Q: What does PBE give for orthorhombic barium titanium sulfide (BaTiS3) (space group Amm2)?
A: The lattice constant a is 4.794 Å, the lattice constant b is 6.881 Å, the lattice constant c is 6.986 Å, the density is 4.055 g/cm³ and the mean distance to the nearest neighbour is 2.519 Å.

Task: estimate the r2SCAN+D3(BJ) result for trigonal Sn3GeS4Se4 (space group P-3m1).
Answer: mean electron effective mass 0.61 electron masses

Q: What does PBEsol give for trigonal PbSi3C2Ge2 (space group P3m1) (on the lattice of HfSi3C2Ge2)?
A: The mean distance to the nearest neighbour is 2.093 Å and the mean distance from the Pb site to its 10 nearest neighbours is 3.055 Å.

Q: What does PBE give for a 2D slab of ordered As2Se1.5S1.5 (+1% uniaxial strain along a shortest lattice vector)?
A: The calculated band gap is 1.68 eV.

Task: estimate the LDA result for orthorhombic Pb2ZrRuO6 (space group Pmm2).
Answer: density 8.997 g/cm³, mean distance to the nearest neighbour 2.082 Å, lattice constant a 3.994 Å, lattice constant b 8.077 Å, lattice constant c 4.021 Å and mean distance from the Ru site to its 5 nearest neighbours 1.982 Å

Q: What does PBEsol give for SiO2 (space group Fddd)?
A: The lowest optical phonon at the zone centre (negative if imaginary) is -31.13 cm⁻¹, the mean electronic relative permittivity is 2.371 and the long-wavelength refractive index (mean over directions) is 1.540.
Experimentally, SiO2 (amorphous) has a refractive index of 1.46 (infrared). Experimentally, SiO2 (phase not stated) has an electronic permittivity of 2.37.

Task: estimate the revPBE result for NaHg2 (space group Fd-3m) (at 2.5 GPa) (remark: doubtful).
Answer: density of states within about 0.2 eV of the Fermi level 0.353 states/eV per atom

Q: What does MACE-MPA-0 (machine-learned potential) give for tetragonal Fe3Ir2Co3Ga2 (space group P4mm)?
A: The bulk modulus is 206 GPa.

Task: estimate the PET-MAD-S 1.6+D3(BJ) (machine-learned potential) result for trigonal ordered AlSe0.75S0.25 (space group P3m1).
Answer: elastic constant C44 7.41 GPa

Task: estimate the PET-OMat-S (machine-learned potential) result for alpha-aluminum fluoride (space group R-3c) (+3% biaxial strain in the (0001) plane, other dimensions held) (remark: doubtful).
Answer: energy relative to the unstrained cell 3.073 meV/atom and mean in-plane stress, positive in tension 2.690 GPa

Task: estimate the PBEsol result for alumotantite (aluminum tantalate) (+0.5% biaxial strain in the (010) plane).
Answer: lattice constant a 4.497 Å, lattice constant b 11.25 Å, lattice constant c 4.791 Å, density 7.450 g/cm³, mean distance to the nearest neighbour 1.896 Å and shortest distance from Ta to its first shell of neighbours 1.922 Å
Experiment gives AlTaO4 (Pbcn) a = 4.473, b = 11.308, c = 4.775 Å (diffraction, on the paper's own axes). Experiment gives unstrained AlTaO4 (alumotantite, Pbcn) a density of 7.47 g/cm³.

Q: What does PET-OMat-S (machine-learned potential) give for monoclinic ordered Zr0.25Ti0.75Si (space group Pm) (-1% biaxial strain in the (001) plane)?
A: The energy relative to the unstrained cell is 2.589 meV/atom and the mean in-plane stress, positive in tension is -2.663 GPa.

Task: estimate the PBEsol result for tetragonal ordered Ge0.2Si0.8C (space group I-4) (-1% uniaxial strain along [110]).
Answer: lattice constant c 4.422 Å, density 3.827 g/cm³, mean distance to the nearest neighbour 1.892 Å, shortest distance from C to its first shell of neighbours 1.881 Å, longest distance from C to its first shell of neighbours 1.977 Å and mean transverse strain 0.213 %

Task: estimate the PBEsol result for MnO2 (space group Fd-3m) (-2.25% biaxial strain in the (001) plane).
Answer: net magnetic moment 1.00 μB per atom

Q: What does PBE give for monoclinic ZrNb5N6 (space group C2/m)?
A: The density of states within about 0.4 eV of the Fermi level is 0.451 states/eV per atom.

Task: estimate the PBEsol result for rhombohedral ZrVN2 (space group R-3m).
Answer: density 7.000 g/cm³, mean distance to the nearest neighbour 2.134 Å, lattice constant a 3.086 Å, lattice constant c 14.68 Å and mean distance from the V site to its 6 nearest neighbours 2.106 Å

Q: What does PET-OMat-S (machine-learned potential) give for orthorhombic HfVSe4 (space group Cmmm) (+1% uniaxial strain along [100])?
A: The energy relative to the unstrained cell is 0.839 meV/atom and the uniaxial stress, positive in tension is 1.123 GPa.

Q: What does PBE give for marcasite-type RuAs2 (space group Pnnm)?
A: The mean electron effective mass is 0.80 electron masses.

Q: What does r2SCAN give for hexagonal Au2CuSn3 (space group P6_3/mmc) (-0.75% biaxial strain in the (0001) plane)?
A: The density of states within about 0.4 eV of the Fermi level is 0.324 states/eV per atom, the energy relative to the unstrained cell is 1.500 meV/atom and the mean in-plane stress, positive in tension is -1.267 GPa.

Q: What does MACE-MPA-0 (machine-learned potential) give for TaWCo4 (space group F-43m)?
A: The shear modulus (Hill average) is 89.98 GPa, the Young's modulus (Hill average) is 240.4 GPa, the elastic constant C11 is 357.5 GPa, the elastic constant C12 is 187.3 GPa and the elastic constant C44 is 93.40 GPa.

Q: What does r2SCAN give for Li6CuAl (space group P-6m2) (remark: doubtful)?
A: The lattice constant a is 5.656 Å and the mean distance to the nearest neighbour is 2.745 Å.

Q: What does CHGNet 0.3.0+D3(BJ) (machine-learned potential) give for ZrTiCl8 (space group P2) (+0.5% biaxial strain in the (001) plane)?
A: The volume is 25.0 Å³ per atom.

Task: estimate the MACE-MPA-0 (machine-learned potential) result for orthorhombic InGa2As3 (space group Imm2) (-0.5% biaxial strain in the (010) plane).
Answer: energy relative to the unstrained cell 0.450 meV/atom and mean in-plane stress, positive in tension -0.563 GPa

Q: What does WC give for heazlewoodite (nickel subsulfide) (-2.4% uniaxial strain along [11-20])?
A: The density of states within about 0.2 eV of the Fermi level is 0.381 states/eV per atom, the energy relative to the unstrained cell is 3.896 meV/atom and the uniaxial stress, positive in tension is -3.936 GPa.

Q: What does PBEsol give for orthorhombic GaAl11 (space group Amm2)?
A: The formation energy is 0.01 eV per atom.

Task: estimate the PBE0@PBE result for LiBaGaF6 (space group P312).
Answer: calculated band gap 9.13 eV

Q: What does HSE06 give for monoclinic NaCrSe2 (space group C2/m) (at 2 GPa) (remark: not the ground state)?
A: The largest spin moment on one atom is 3.151 μB.
Measurements on NaCrSe2 (R-3m) at ambient pressure find an ordered moment of 2.36 μB (for Cr, powder neutron diffraction).

Q: What does PBE+D3(BJ) give for simple cubic arsenic?
A: The bulk modulus is 86 GPa.
In experiments on As (R-3m), the bulk modulus is 63.1 GPa (298 K).

Task: estimate the PBE result for Ga3SbN4 (space group P-43m).
Answer: density of states within about 0.2 eV of the Fermi level 0.255 states/eV per atom

Q: What does PBEsol give for rhombohedral ordered Sn0.5Ge0.5Se (space group R-3m) (+3.6% uniaxial strain along [11-20]) (remark: without LO-TO splitting)?
A: The highest zone-center phonon frequency is 152 cm⁻¹.

Q: What does PET-OMat-S (machine-learned potential) give for 18R-zinc sulfide (space group R3m)?
A: The formation energy is -0.82 eV per atom.
In experiments on ZnS (zinc blende, F-43m), the formation enthalpy is -203 kJ/mol (298 K).

Task: estimate the optB88-vdW result for monoclinic CdMnSSe (space group Cm) (-1% biaxial strain in the (001) plane).
Answer: net magnetic moment 1.25 μB per atom